We ran r²SCAN on Na$_{6}$WP$_{4}$ in #186 and found that its volume is 23 Å³ per atom.
We ran r2SCAN+rVV10 on As3Ge2Hg2P in #5 and found that its volume is 24 Å³ per atom.
When Bi$_{5}$Nb$_{3}$O$_{15}$ in #30 is calculated with r2SCAN+rVV10, the volume is 14 Å³ per atom.
When As2Te2S in R-3m is calculated with r2SCAN+rVV10, the volume is 26 Å³ per atom.
We ran r2SCAN+U on BaNiTeO6 in P312 and found that its volume is 14 Å³ per atom.
When CdRh2O4 in Fd-3m is calculated with r²SCAN, the volume is 12 Å³ per atom.
We ran r²SCAN on matlockite-type barium fluorochloride and found that its volume is 23 Å³ per atom. In the lab, it shows a volume of 23.25 Å³/atom (diffraction).
We ran r²SCAN on TaP (tantalum phosphide) in #109 and found that its volume is 16 Å³ per atom.
When Ca$_{2}$Ti$_{7}$O$_{16}$ in #148 is calculated with r²SCAN, the volume is 10 Å³ per atom.
We ran r²SCAN on Ti6C3N2 in C2/m and found that its volume is 11 Å³ per atom.
We ran r²SCAN on NbNiAs2 in Pnma and found that its volume is 15 Å³ per atom. When NbNiAs2 (Pnma) is measured, the volume is 15.42 Å³/atom (diffraction).
When Ca$_{2}$TiVO$_{6}$ in #14 is calculated with r2SCAN+U, the volume is 11 Å³ per atom.
We ran r²SCAN on Zr$_{4}$ON in #109 and found that its volume is 16 Å³ per atom.
When Rb2CuCl3 in Pnma is calculated with r2SCAN+rVV10, the volume is 28 Å³ per atom.
When ordered CuGaTe$_{1.5}$S$_{0.5}$ in #5 is calculated with r2SCAN+rVV10, the volume is 25 Å³ per atom.
We ran r²SCAN on cubic double perovskite Rb2NaBiF6 and found that its volume is 18 Å³ per atom. Experimentally, it has a volume of 18.24 Å³/atom (diffraction).
We ran r²SCAN on Cs$_{4}$Mg$_{3}$H$_{10}$ in #64 and found that its volume is 19 Å³ per atom.
We ran r²SCAN on ErPd3S4 in Pm-3n and found that its volume is 18 Å³ per atom.
We ran r²SCAN on PbZrO$_{3}$ (lead zirconate) in #8 and found that its volume is 15 Å³ per atom. When PbZrO3 (Pbam) is measured, the volume is 14.27 Å³/atom (100 K, diffraction).
We ran r²SCAN on Sr2Nb2O7 in Cmcm and found that its volume is 14 Å³ per atom. In the lab, Sr2Nb2O7 (Cmc21) shows a volume of 13.58 Å³/atom (diffraction).
We ran r2SCAN+U on ramsdellite manganese dioxide and found that its volume is 10 Å³ per atom. As measured, it has a volume of 9.85 Å³/atom (diffraction).
We ran r²SCAN on ordered Rb$_{0.5}$Li$_{0.5}$F in #15 and found that its volume is 16 Å³ per atom. In experiments on it, the volume is 15.92 Å³/atom (diffraction).
We ran r2SCAN+U+rVV10 on NiMn$_{2}$O$_{8}$ in #147 and found that its volume is 13 Å³ per atom.
We ran r²SCAN on Sr2Sb2O2S3 in C2/m and found that its volume is 22 Å³ per atom.